Relaxed structures from a DFT study of W on Hf's site in HfZrO4 (Cmmm)

They can include metastable forms and reference structures, such as a clean host or a free molecule. Learned potentials proposed many of the starting structures, and made any amorphous part.

A periodic cell (Hf11O48WZr12, charge -4), relaxed in r2SCAN with forces of up to 0.25 eV/Å left:
72
Lattice="6.855 -6.8707 0 -6.855 -6.8707 0 0 0 -9.7154" pbc="T T T"
O -2.08 -6.874 -9.688
O 2.182 -6.877 -9.659
Hf 0.037 -6.8 -9.68
W 0.152 -0.406 -9.407
Zr -3.773 -6.983 -8.159
Zr -0.006 -3.068 -8.204
O -0.116 -12.402 -8.102
Zr -0.022 -10.362 -8.102
O -3.427 -9.051 -8.116
O 3.396 -9.063 -8.092
O 0.016 -8.19 -8.117
Zr 3.746 -6.987 -8.06
O 0.046 -5.508 -8.102
O -3.555 -4.834 -8.111
O 3.524 -4.818 -8.097
O -0.9 -1.242 -7.803
Hf 0.009 -6.817 -6.552
O -1.357 -10.282 -6.459
O 1.345 -10.326 -6.475
O -2.079 -6.886 -6.53
O 2.141 -6.917 -6.53
Hf -6.813 -6.837 -6.483
Hf -3.413 -3.528 -6.491
O -1.369 -3.49 -6.455
Hf 3.411 -3.507 -6.493
O 1.352 -3.298 -6.522
O -4.776 -6.782 -6.313
O 4.761 -6.612 -6.282
Zr 0.009 -10.276 -4.859
O -3.389 -9.01 -4.886
O 3.42 -9.002 -4.9
O 0.048 -8.166 -4.878
Zr -3.314 -6.903 -4.886
O 0.066 -5.532 -4.868
Zr -0.007 -3.402 -4.885
O 0.003 -1.315 -4.867
O 0.036 -12.367 -4.836
Zr 3.371 -6.888 -4.841
O -3.385 -4.769 -4.831
O 3.322 -4.753 -4.837
O -1.351 -10.271 -3.263
O 1.366 -10.247 -3.255
O -4.707 -6.89 -3.285
O -2.003 -6.905 -3.268
Hf 0.053 -6.864 -3.216
O 2.107 -6.894 -3.182
O 4.796 -6.905 -3.248
Hf -6.791 -6.82 -3.194
Hf -3.409 -3.421 -3.248
O -1.343 -3.399 -3.249
O 1.351 -3.413 -3.244
Hf 3.407 -3.421 -3.243
O 0.042 -12.363 -1.705
O -3.426 -4.765 -1.669
O 3.488 -4.788 -1.662
O 0.12 -1.312 -1.668
Zr 0.001 -10.353 -1.618
O -3.387 -9.033 -1.616
O 3.418 -9.022 -1.607
O 0.034 -8.177 -1.608
Zr -3.332 -6.889 -1.613
Zr 3.502 -6.899 -1.561
O 0.018 -5.535 -1.639
Zr 0.01 -3.329 -1.552
O -4.797 -6.998 -0.258
O 4.907 -6.997 -0.086
O -1.342 -10.302 -0.022
O 1.334 -10.328 -0.004
O -1.412 -3.577 -0.011
O 1.412 -3.614 -0.039
Hf -3.446 -3.51 -0.007
Hf 3.433 -3.519 -0.015

A periodic cell (Hf11O48WZr12, charge -3, atomic moments summing to 0.9 μB), relaxed in r2SCAN with forces of up to 0.22 eV/Å left:
72
Lattice="6.855 -6.8707 0 -6.855 -6.8707 0 0 0 -9.7154" pbc="T T T"
O -2.102 -6.873 -9.712
O 2.088 -6.873 -9.686
W 6.782 -6.878 -9.475
Zr 3.712 -6.874 -8.155
O 0.073 -12.182 -8.124
Zr 0.026 -10.222 -8.072
O -3.461 -8.997 -8.09
O 3.53 -8.983 -8.1
O -0.017 -8.149 -8.094
Zr -3.501 -6.874 -8.107
O -0.017 -5.597 -8.096
O 3.531 -4.763 -8.103
O -3.462 -4.75 -8.093
Zr 0.027 -3.524 -8.081
O 0.078 -1.561 -8.094
Hf 6.823 -6.867 -6.75
Hf -3.409 -10.32 -6.475
O -4.787 -6.867 -6.461
O -2.092 -6.872 -6.485
Hf 0.033 -6.872 -6.465
O 2.108 -6.872 -6.528
O -1.343 -3.492 -6.451
Hf -3.407 -3.429 -6.476
O -1.343 -10.258 -6.448
O 1.38 -10.224 -6.446
O 1.38 -3.527 -6.449
O 4.814 -6.869 -6.349
O -3.44 -8.989 -4.866
O 3.444 -8.995 -4.851
O -0.005 -8.196 -4.853
Zr -3.448 -6.874 -4.868
Zr 3.374 -6.873 -4.887
O -0.005 -5.549 -4.852
O -3.438 -4.757 -4.864
O 0.018 -12.399 -4.839
Zr 0.013 -10.37 -4.841
O 3.442 -4.752 -4.85
Zr 0.014 -3.372 -4.85
O 0.018 -1.344 -4.841
O 2.042 -6.872 -3.269
O 4.748 -6.873 -3.263
Hf -3.417 -10.306 -3.238
O -1.345 -10.292 -3.227
O 1.364 -10.3 -3.228
O -4.785 -6.872 -3.244
O -2.111 -6.872 -3.241
Hf -0.034 -6.874 -3.238
Hf 6.806 -6.873 -3.223
O -1.344 -3.455 -3.231
Hf -3.417 -3.439 -3.237
O 1.363 -3.446 -3.231
O 0.016 -12.406 -1.602
Zr 0.012 -10.384 -1.59
O -3.435 -8.989 -1.619
O 3.427 -9.005 -1.632
O -0.002 -8.196 -1.627
Zr -3.485 -6.873 -1.59
Zr 3.365 -6.873 -1.609
O -0.003 -5.55 -1.625
O -3.434 -4.756 -1.617
O 3.426 -4.74 -1.632
Zr 0.013 -3.364 -1.596
O 0.015 -1.342 -1.606
O 4.828 -6.873 -0.247
Hf -3.409 -10.31 -0.006
O -1.345 -10.242 -0.001
O 1.377 -10.213 -0.003
O -4.825 -6.877 -0.03
Hf 0.02 -6.877 -0.019
O -1.344 -3.501 -0.002
O 1.377 -3.529 -0.005
Hf -3.412 -3.433 -0.005

A periodic cell (Hf11O48WZr12, charge -3, atomic moments summing to 1 μB), relaxed in r2SCAN with forces of up to 0.25 eV/Å left:
72
Lattice="6.855 -6.8707 0 -6.855 -6.8707 0 0 0 -9.7154" pbc="T T T"
Hf -3.432 -10.252 -9.703
O -1.387 -10.188 -9.707
Hf 3.444 -10.234 -9.687
O 1.413 -10.077 -9.65
Hf -0.025 -6.901 -9.713
O -1.343 -3.448 -9.711
O 1.346 -3.438 -9.697
O -4.812 -6.859 -9.407
Zr 0.007 -10.384 -8.13
O -3.41 -8.974 -8.058
O 3.495 -8.943 -8.057
O -0.029 -8.181 -8.066
Zr -3.332 -6.85 -8.076
Zr 3.525 -6.833 -8.125
O 0.002 -5.533 -8.095
O -3.416 -4.71 -8.084
O 3.437 -4.726 -8.092
Zr -0.009 -3.345 -8.106
O 0.002 -1.294 -8.139
O 0.007 -12.397 -8.012
Hf -3.417 -10.293 -6.465
O -1.355 -10.301 -6.462
O 1.352 -10.293 -6.466
Hf 3.41 -10.292 -6.463
Hf -6.795 -6.913 -6.508
Hf 0.043 -6.864 -6.483
O 4.784 -6.853 -6.456
O 2.108 -6.841 -6.51
O -1.352 -3.43 -6.47
O 1.35 -3.435 -6.471
O -4.736 -6.855 -6.425
O -2.029 -6.833 -6.418
O -0.027 -12.421 -4.873
O -3.418 -8.962 -4.865
Zr 3.403 -6.848 -4.854
Zr -0.002 -3.445 -4.856
O -0.022 -1.362 -4.876
Zr -0.027 -10.35 -4.838
O 3.378 -8.975 -4.847
O 0.023 -8.194 -4.848
Zr -3.364 -6.839 -4.809
O 0.004 -5.552 -4.833
O -3.4 -4.725 -4.84
O 3.428 -4.732 -4.825
O -4.826 -6.87 -3.364
O 4.722 -6.997 -3.299
O 1.345 -3.419 -3.251
O 1.349 -10.361 -3.218
Hf 3.415 -10.268 -3.223
Hf -3.409 -10.233 -3.22
O -1.368 -10.192 -3.245
Hf -0.061 -6.913 -3.189
O -2.125 -6.843 -3.159
O 2.068 -6.838 -3.221
O -1.361 -3.461 -3.23
Hf -0.007 -0.043 -3.182
O -0.545 -12.342 -1.903
O 3.465 -8.951 -1.619
O -3.554 -8.93 -1.594
O 0.017 -8.213 -1.604
Zr 3.47 -6.818 -1.624
O 0.013 -5.553 -1.599
O -3.516 -4.711 -1.573
O 3.417 -4.702 -1.623
Zr 0.009 -3.412 -1.617
O -0.067 -1.372 -1.588
Zr 0.029 -10.458 -1.542
Zr -3.772 -6.793 -1.518
W 0.117 -13.477 -0.204
O -2.097 -6.855 -0.022
O 2.119 -6.869 0.001
O 4.823 -6.773 -0.018

A periodic cell (Hf11O48WZr12, charge -4), relaxed in r2SCAN with forces of up to 0.25 eV/Å left:
72
Lattice="6.855 -6.8707 0 -6.855 -6.8707 0 0 0 -9.7154" pbc="T T T"
O 1.41 -10.16 -9.703
Hf 3.444 -10.236 -9.704
O -2.123 -6.867 -9.679
Hf 0.035 -6.921 -9.684
O 2.114 -6.861 -9.671
O -4.824 -6.739 -9.689
O -1.331 -3.438 -9.712
O 1.348 -3.437 -9.706
W -0.138 -13.403 -9.425
Zr -0.037 -10.568 -8.186
Zr 3.864 -6.756 -8.182
O -3.465 -8.942 -8.074
O 3.6 -8.91 -8.101
O -0.022 -8.228 -8.092
Zr -3.514 -6.804 -8.057
O 0.001 -5.56 -8.092
O -3.4 -4.686 -8.069
O 3.457 -4.691 -8.108
Zr 0.008 -3.396 -8.077
O 0.1 -1.367 -8.066
O 0.675 -12.395 -7.751
O -1.35 -10.409 -6.483
Hf -3.41 -10.258 -6.471
Hf 3.413 -10.214 -6.48
Hf 0.065 -6.933 -6.518
O 2.124 -6.859 -6.522
O -2.069 -6.831 -6.479
O 1.365 -3.456 -6.451
Hf 0.006 -0.052 -6.475
O 1.376 -10.196 -6.448
O -4.712 -7.053 -6.354
O -1.335 -3.422 -6.442
O 4.832 -6.876 -6.302
Zr 0.031 -10.35 -4.868
Zr 3.352 -6.838 -4.884
O -0.008 -5.562 -4.865
O -3.424 -4.731 -4.881
O 3.399 -4.723 -4.854
O 0.041 -12.423 -4.814
O -3.352 -8.973 -4.835
O 3.428 -8.963 -4.823
O -0.04 -8.205 -4.844
Zr -3.376 -6.848 -4.828
Zr 0.008 -3.465 -4.837
O 0.014 -1.376 -4.804
O 4.734 -6.857 -3.27
O 2.02 -6.841 -3.283
Hf -3.399 -10.297 -3.228
O -1.344 -10.301 -3.23
O 1.359 -10.311 -3.228
Hf 3.421 -10.304 -3.233
Hf -0.039 -6.868 -3.211
Hf 6.796 -6.92 -3.171
O -4.78 -6.849 -3.234
O -2.099 -6.833 -3.174
O -1.349 -3.465 -3.226
O 1.361 -3.443 -3.233
O -0.043 -12.401 -1.676
O 3.434 -8.981 -1.646
O -3.495 -8.94 -1.638
O 0.028 -8.186 -1.632
Zr 3.328 -6.851 -1.616
Zr -3.527 -6.833 -1.553
O 0.01 -5.548 -1.594
O -3.426 -4.721 -1.597
O 3.401 -4.698 -1.611
Zr 0.015 -3.363 -1.596
O -0.01 -1.335 -1.608
Zr -0.001 -10.395 -1.548
O 4.816 -6.758 -0.313
O -1.415 -10.074 -0.056
Hf -3.432 -10.233 -0.003

A periodic cell (Hf11O48WZr12, charge -4), relaxed in r2SCAN with forces of up to 0.22 eV/Å left:
72
Lattice="6.855 -6.8707 0 -6.855 -6.8707 0 0 0 -9.7154" pbc="T T T"
Hf -3.404 -10.319 -9.71
O 1.367 -10.244 -9.709
Hf -0.006 -6.906 -9.703
Hf -3.424 -3.461 -9.712
O -1.354 -3.539 -9.699
O 1.377 -3.505 -9.709
O -4.799 -6.883 -9.423
O 0.014 -12.428 -8.116
Zr 0.008 -10.41 -8.14
O -3.395 -9.034 -8.079
O 3.469 -9.008 -8.096
O 0.017 -8.216 -8.09
Zr -3.322 -6.886 -8.104
Zr 3.54 -6.895 -8.146
O 0.034 -5.571 -8.096
O 3.473 -4.779 -8.103
O -3.394 -4.744 -8.079
Zr 0.017 -3.395 -8.099
O 0.017 -1.382 -8.088
O -1.337 -10.321 -6.496
O 1.37 -10.299 -6.5
Hf -6.777 -6.891 -6.504
O -4.723 -6.9 -6.451
Hf 0.064 -6.891 -6.482
O 2.14 -6.904 -6.492
O 4.816 -6.887 -6.476
O -1.333 -3.473 -6.481
O 1.368 -3.479 -6.469
Hf 3.441 -3.459 -6.481
Hf -3.411 -3.449 -6.48
O -1.999 -6.887 -6.426
O 0.013 -12.4 -4.9
Zr 0.012 -10.371 -4.891
O -3.414 -9.021 -4.863
O 0.028 -8.21 -4.863
Zr 3.456 -6.892 -4.858
O 0.041 -5.565 -4.871
O -3.426 -4.773 -4.876
O 3.454 -4.774 -4.859
O -0.008 -1.366 -4.883
O 3.481 -9.013 -4.841
Zr -3.349 -6.897 -4.831
Zr 0.002 -3.389 -4.842
O -4.8 -6.888 -3.387
O -1.351 -10.253 -3.278
O 1.366 -10.276 -3.285
O 4.792 -6.824 -3.258
O -1.353 -3.596 -3.252
O -2.095 -6.885 -3.187
Hf -0.029 -6.872 -3.248
O 2.1 -6.892 -3.245
Hf -3.412 -3.489 -3.238
O 1.366 -3.508 -3.249
Hf 3.435 -3.461 -3.24
Hf -6.809 -6.85 -3.01
O -0.198 -1.571 -1.783
Zr 0.008 -10.255 -1.662
O -0.048 -12.206 -1.565
O -3.514 -9.013 -1.618
O 3.47 -9.03 -1.639
O 0.038 -8.164 -1.631
Zr 3.511 -6.899 -1.619
O 0.038 -5.604 -1.617
O -3.542 -4.786 -1.607
O 3.478 -4.765 -1.617
Zr 0.005 -3.515 -1.588
Zr -3.762 -6.907 -1.535
W -6.72 -6.939 -0.268
O -1.347 -10.225 -0.003
O 4.865 -6.957 -0.014
O -2.065 -6.891 -0.033
O 2.124 -6.902 -0.002

A periodic cell (Hf11O48WZr12, charge -4), relaxed in r2SCAN with forces of up to 0.20 eV/Å left:
72
Lattice="6.855 -6.8707 0 -6.855 -6.8707 0 0 0 -9.7154" pbc="T T T"
O 2.083 -6.873 -9.688
W 6.749 -6.878 -9.464
Zr 3.766 -6.875 -8.178
O 0.105 -12.181 -8.103
Zr 0.028 -10.228 -8.071
O -3.454 -9.007 -8.089
O 3.548 -8.988 -8.1
O -0.016 -8.147 -8.095
Zr -3.499 -6.874 -8.104
O -0.017 -5.599 -8.096
O 3.551 -4.759 -8.102
O -3.456 -4.74 -8.091
Zr 0.028 -3.518 -8.08
O 0.118 -1.563 -8.075
Hf 6.823 -6.868 -6.734
Hf -3.41 -10.321 -6.477
O -4.783 -6.865 -6.467
O -2.082 -6.873 -6.478
Hf 0.043 -6.871 -6.468
O 2.112 -6.872 -6.532
Hf -3.409 -3.428 -6.476
O -1.339 -10.247 -6.446
O 1.379 -10.212 -6.445
O -1.339 -3.5 -6.45
O 1.378 -3.54 -6.449
O 4.818 -6.871 -6.337
O -3.446 -8.993 -4.867
O -0.01 -8.195 -4.852
Zr -3.439 -6.873 -4.867
Zr 3.37 -6.873 -4.886
O -0.01 -5.549 -4.852
O -3.443 -4.754 -4.865
O 0.015 -12.387 -4.833
Zr 0.013 -10.365 -4.84
O 3.447 -8.998 -4.85
O 3.448 -4.749 -4.849
Zr 0.015 -3.378 -4.846
O 0.018 -1.356 -4.836
O 2.022 -6.872 -3.289
O 4.745 -6.873 -3.267
Hf -3.418 -10.304 -3.236
O -1.343 -10.282 -3.227
O 1.36 -10.297 -3.227
O -4.793 -6.872 -3.246
O -2.119 -6.874 -3.235
Hf -0.041 -6.872 -3.24
Hf 6.799 -6.873 -3.224
O -1.343 -3.464 -3.232
O 1.359 -3.451 -3.228
Hf -3.417 -3.441 -3.236
O 0.01 -12.395 -1.624
Zr 0.012 -10.382 -1.587
O -3.444 -8.989 -1.618
O 3.422 -9.018 -1.637
O -0.005 -8.194 -1.628
Zr -3.51 -6.873 -1.578
Zr 3.348 -6.872 -1.613
O -0.007 -5.552 -1.626
O -3.444 -4.757 -1.616
O 3.421 -4.727 -1.637
Zr 0.01 -3.366 -1.592
O 0.009 -1.354 -1.627
O 4.822 -6.871 -0.284
Hf -3.411 -10.314 -0.006
O -1.341 -10.237 -0.002
O 1.376 -10.208 -0.006
O -4.845 -6.881 -0.003
O -2.102 -6.875 0
Hf 0.024 -6.875 -0.021
O -1.341 -3.504 -0.001
O 1.376 -3.534 -0.008
Hf -3.413 -3.43 -0.005

A periodic cell (Hf11O48WZr12, charge -3, atomic moments summing to 1 μB), relaxed in r2SCAN with forces of up to 0.35 eV/Å left:
72
Lattice="6.855 -6.8707 0 -6.855 -6.8707 0 0 0 -9.7154" pbc="T T T"
O -2.086 -6.875 -9.687
O 2.172 -6.875 -9.664
Hf 0.036 -6.807 -9.686
W 0.111 -0.333 -9.474
Zr 0.007 -3.111 -8.18
O -0.041 -12.403 -8.107
Zr 0.005 -10.341 -8.099
O 3.399 -9.055 -8.091
O -3.451 -9.043 -8.122
O 0.02 -8.19 -8.114
Zr -3.71 -6.977 -8.143
Zr 3.708 -6.984 -8.057
O 0.034 -5.504 -8.104
O -3.52 -4.823 -8.108
O 3.514 -4.815 -8.094
O -0.866 -1.26 -7.846
O -1.352 -10.292 -6.473
O 1.352 -10.326 -6.47
O -2.087 -6.89 -6.537
O 2.132 -6.913 -6.527
Hf -6.823 -6.844 -6.496
Hf 0.007 -6.813 -6.543
Hf -3.405 -3.524 -6.486
O -1.359 -3.49 -6.463
Hf 3.422 -3.505 -6.49
O 1.347 -3.305 -6.525
O -4.776 -6.795 -6.334
O 4.761 -6.631 -6.304
Zr 0.011 -10.287 -4.858
O -3.385 -9.009 -4.885
O 3.425 -9.003 -4.89
O 0.031 -8.176 -4.879
Zr -3.333 -6.901 -4.883
O 0.057 -5.537 -4.867
Zr -0.008 -3.405 -4.879
O 0.001 -1.318 -4.866
O 0.023 -12.376 -4.841
Zr 3.377 -6.886 -4.843
O -3.384 -4.772 -4.832
O 3.329 -4.751 -4.841
O -1.346 -10.29 -3.251
O -4.719 -6.9 -3.275
O -2.021 -6.899 -3.256
O 1.365 -10.275 -3.247
Hf 0.041 -6.881 -3.22
O 2.099 -6.897 -3.192
O 4.788 -6.896 -3.248
Hf -6.806 -6.822 -3.198
Hf -3.406 -3.427 -3.246
O -1.337 -3.418 -3.246
O 1.356 -3.421 -3.244
Hf 3.415 -3.422 -3.245
O -3.411 -4.769 -1.658
O 3.48 -4.784 -1.661
O 0.07 -1.332 -1.678
O 0.041 -12.408 -1.645
Zr 0.002 -10.375 -1.611
O -3.404 -9.021 -1.609
O 3.438 -9.018 -1.607
O 0.029 -8.191 -1.607
Zr -3.347 -6.891 -1.619
Zr 3.482 -6.898 -1.577
O 0.012 -5.544 -1.64
Zr 0.025 -3.353 -1.577
O -4.796 -6.873 -0.213
O 4.875 -6.941 -0.078
O -1.336 -10.308 -0.007
O 1.348 -10.319 -0.006
O 1.41 -3.616 -0.04
Hf -3.434 -3.507 -0.003
O -1.379 -3.53 -0.004
Hf 3.438 -3.527 -0.011

A periodic cell (Hf23O96WZr24, charge -4), relaxed in r2SCAN:
144
Lattice="-13.71 0 0 -6.855 -6.8707 9.7154 -6.855 6.8707 9.7154" pbc="T T T"
O -8.928 -0.013 0.043
Hf -6.831 -0.007 0.021
O -4.705 -0.014 0.055
Zr -10.654 -0.091 1.566
Zr -3.114 -0.098 1.65
O -14.606 -1.234 1.894
Hf -13.68 0.047 3.21
O -8.947 -0.032 3.2
Hf -6.86 -0.011 3.232
O -4.748 -0.046 3.194
O -11.646 0.087 3.423
O -15.822 0.258 3.426
O -3.43 -2.12 4.845
Zr -10.17 -0.019 4.824
Zr -6.857 -3.433 4.867
O -10.258 -2.131 4.863
O -13.736 -1.316 4.861
O -6.853 -1.319 4.861
Zr -3.515 -0.004 4.854
O -6.849 1.316 4.857
O -13.694 1.36 4.904
O -10.239 2.105 4.88
O -3.512 2.12 4.898
Zr -6.852 3.441 4.906
Hf -17.137 -3.431 6.476
O -15.053 -3.429 6.467
O -12.365 -3.434 6.475
Hf -10.288 -3.444 6.479
O -8.212 -3.418 6.474
O -5.498 -3.393 6.469
O -15.797 -0.027 6.481
Hf -13.702 0 6.451
O -11.621 -0.034 6.477
O -8.925 -0.009 6.52
Hf -6.851 0.003 6.53
O -4.784 -0.004 6.531
Hf -17.152 3.447 6.486
O -15.055 3.443 6.472
O -12.361 3.448 6.486
Hf -10.271 3.431 6.485
O -5.506 3.444 6.491
O -8.207 3.46 6.494
O -6.818 -5.478 8.023
O -13.693 -5.556 8.097
O -17.105 -4.751 8.08
O -10.273 -4.771 8.092
Zr -6.851 -3.47 8.113
Zr -13.712 -3.442 8.078
O -17.131 -2.127 8.113
O -10.301 -2.134 8.104
O -13.711 -1.332 8.109
O -6.845 -1.306 8.115
Zr -17.109 -0.017 8.098
Zr -10.307 -0.024 8.085
O -13.708 1.312 8.102
O -6.86 1.342 8.084
O -17.09 2.085 8.078
O -10.325 2.086 8.084
Zr -13.719 3.43 8.097
O -17.084 4.721 8.108
O -10.295 4.727 8.109
O -13.694 5.543 8.105
O -6.732 5.556 8.057
Zr -6.849 3.535 8.188
O -8.83 6.776 9.63
Hf -17.148 -3.48 9.721
O -15.058 -3.456 9.723
Hf -10.283 -3.48 9.726
O -19.219 -3.431 9.731
O -12.368 -3.449 9.717
O -8.218 -3.402 9.702
O -18.463 -0.007 9.725
O -15.78 -0.016 9.736
Hf -13.705 -0.008 9.728
O -11.63 -0.025 9.73
O -8.944 -0.005 9.714
Hf -20.558 0.08 9.736
O -19.157 3.264 9.688
O -8.268 3.306 9.712
Hf -17.141 3.387 9.708
O -15.043 3.401 9.722
O -12.381 3.405 9.714
Hf -10.295 3.391 9.719
W -20.418 6.498 10.013
Zr -20.571 3.806 11.232
O -20.706 -5.516 11.339
O -13.692 -5.548 11.338
O -17.233 -4.806 11.323
O -10.232 -4.798 11.323
Zr -20.598 -3.479 11.331
Zr -13.713 -3.446 11.347
O -17.115 -2.146 11.344
O -10.297 -2.149 11.347
O -20.567 -1.305 11.332
O -13.707 -1.335 11.341
Zr -10.257 -0.037 11.342
O -13.705 1.31 11.347
O -20.536 1.354 11.342
O -10.333 2.072 11.345
Zr -13.709 3.427 11.347
O -17.134 4.718 11.321
O -10.332 4.707 11.345
O -13.695 5.529 11.331
Zr -17.145 -0.03 11.355
O -17.099 2.08 11.363
Hf -20.55 0.059 12.902
Hf -17.153 3.421 12.949
O -19.216 3.586 12.924
O -19.218 -3.452 12.954
Hf -17.143 -3.498 12.95
O -15.06 -3.46 12.957
Hf -10.287 -3.508 12.959
O -21.925 -3.418 12.979
O -12.367 -3.448 12.957
O -22.634 0.004 12.952
O -18.461 -0.014 12.968
O -15.777 -0.023 12.965
Hf -13.695 -0.016 12.994
O -11.618 -0.024 12.951
O -21.936 3.394 12.98
O -15.06 3.44 12.961
O -12.372 3.417 12.967
Hf -10.268 3.389 12.958
Zr -20.579 3.455 14.512
Zr -20.558 -3.418 14.573
O -17.147 -2.136 14.559
O -10.276 -2.133 14.558
O -20.532 -1.311 14.562
O -13.692 -1.333 14.577
Zr -23.988 -0.026 14.591
Zr -17.103 -0.028 14.609
O -20.514 1.339 14.577
O -13.697 1.331 14.563
O -24 2.099 14.591
O -17.155 2.098 14.571
O -22.59 -0.026 16.139
Hf -20.519 -0.008 16.168
O -18.452 -0.025 16.204
O -15.764 -0.021 16.196
O -11.581 0.007 16.171
Hf -13.657 0.051 16.287
Zr -23.874 -0.01 17.841
Zr -17.097 -0.021 17.88
O -25.364 -0.125 19.177

A periodic cell (Hf23O96WZr24, charge -3, atomic moments summing to 0.9 μB), relaxed in r2SCAN:
144
Lattice="-13.71 0 0 -6.855 -6.8707 9.7154 -6.855 6.8707 9.7154" pbc="T T T"
Hf -6.834 0 -0.001
O -4.774 0.002 0.043
W -13.8 -0.004 0.228
Zr -3.118 0 1.548
Zr -10.342 0 1.6
Hf -13.739 0.006 2.958
O -11.621 0.003 3.236
O -8.925 0 3.221
Hf -6.813 0.001 3.217
O -4.747 0 3.172
O -15.747 0.001 3.376
Zr -13.703 -3.397 4.844
O -10.287 -2.116 4.84
O -3.435 -2.122 4.848
O -13.684 -1.352 4.844
O -6.831 -1.325 4.837
Zr -10.283 0.001 4.812
Zr -3.5 0.001 4.796
O -6.831 1.326 4.837
O -13.684 1.355 4.847
O -10.285 2.117 4.841
O -3.434 2.123 4.848
Zr -13.703 3.4 4.848
Hf -13.721 0 6.362
Hf -17.131 -3.437 6.467
O -15.052 -3.447 6.479
O -12.353 -3.44 6.473
Hf -10.273 -3.435 6.468
O -8.197 -3.42 6.462
O -5.496 -3.428 6.467
O -15.793 0.001 6.451
O -11.625 0.001 6.461
O -8.941 0 6.457
Hf -6.861 0 6.474
O -4.779 0.001 6.493
Hf -17.131 3.438 6.467
O -15.053 3.449 6.481
O -12.352 3.442 6.474
Hf -10.273 3.437 6.468
O -8.197 3.42 6.461
O -5.496 3.426 6.466
O -13.695 -5.544 8.096
O -6.842 -5.512 8.115
O -17.147 -4.748 8.092
O -10.31 -4.734 8.081
Zr -6.85 -3.477 8.111
Zr -13.696 -3.422 8.086
O -17.104 -2.11 8.077
O -10.281 -2.106 8.082
O -13.704 -1.326 8.078
O -6.864 -1.314 8.068
Zr -17.106 0 8.061
Zr -10.29 0 8.071
O -13.705 1.327 8.078
O -6.865 1.314 8.069
O -17.104 2.111 8.077
O -10.281 2.106 8.082
Zr -13.696 3.424 8.088
Zr -6.849 3.476 8.109
O -17.147 4.749 8.092
O -10.31 4.735 8.082
O -13.695 5.546 8.096
O -6.842 5.51 8.108
Hf -17.134 -3.427 9.704
O -15.047 -3.427 9.706
O -12.352 -3.432 9.717
Hf -10.261 -3.433 9.703
O -8.2 -3.364 9.704
O -19.192 -3.331 9.687
O -18.473 0.001 9.695
O -15.783 0 9.708
Hf -13.706 0.001 9.683
O -11.627 0.001 9.704
O -8.943 0 9.706
Hf -6.85 -0.001 9.681
O -19.192 3.334 9.686
Hf -17.134 3.429 9.704
O -15.048 3.429 9.707
O -12.352 3.433 9.718
Hf -10.263 3.434 9.702
O -8.2 3.367 9.702
O -13.722 -5.537 11.324
O -20.462 -5.319 11.321
O -10.187 -4.755 11.318
O -17.147 -4.741 11.326
Zr -20.532 -3.353 11.338
Zr -13.704 -3.425 11.329
O -17.113 -2.106 11.326
O -10.3 -2.109 11.328
O -20.565 -1.268 11.326
O -13.703 -1.32 11.328
Zr -17.144 0 11.324
Zr -10.279 0 11.33
O -20.565 1.269 11.326
O -13.704 1.321 11.328
O -17.113 2.106 11.326
O -10.299 2.11 11.328
Zr -20.534 3.354 11.332
Zr -13.705 3.426 11.331
O -17.147 4.742 11.326
O -10.188 4.756 11.318
O -20.46 5.322 11.344
O -13.721 5.538 11.324
Hf -17.129 -3.427 12.948
O -15.046 -3.426 12.95
O -12.35 -3.438 12.939
Hf -10.264 -3.438 12.942
O -18.479 0.001 12.943
O -15.787 0.001 12.936
O -11.631 0.001 12.949
Hf -17.131 3.428 12.947
O -12.35 3.439 12.939
Hf -10.264 3.439 12.942
O -21.91 -3.375 12.963
O -19.192 -3.338 12.979
O -22.658 0 12.952
Hf -20.566 0.001 12.965
Hf -13.711 0 12.983
O -19.193 3.337 12.976
O -21.911 3.376 12.962
O -15.047 3.427 12.951
Zr -13.696 -3.42 14.576
O -17.107 -2.113 14.571
O -10.287 -2.111 14.565
O -20.587 -1.317 14.578
O -13.709 -1.324 14.584
Zr -17.12 0.001 14.586
Zr -10.298 0.001 14.592
O -20.587 1.319 14.579
O -13.71 1.324 14.584
O -17.107 2.114 14.571
O -10.287 2.112 14.565
Zr -13.697 3.421 14.577
O -18.517 -0.001 16.124
O -22.67 0 16.198
Hf -20.594 0.001 16.176
O -15.805 0 16.18
O -11.647 0.001 16.188
Hf -13.747 0.002 16.322
Zr -24.048 0 17.847
Zr -17.24 0.001 17.833
O -15.745 -0.002 19.163
O -25.381 -0.002 19.421
O -22.655 0.001 19.422
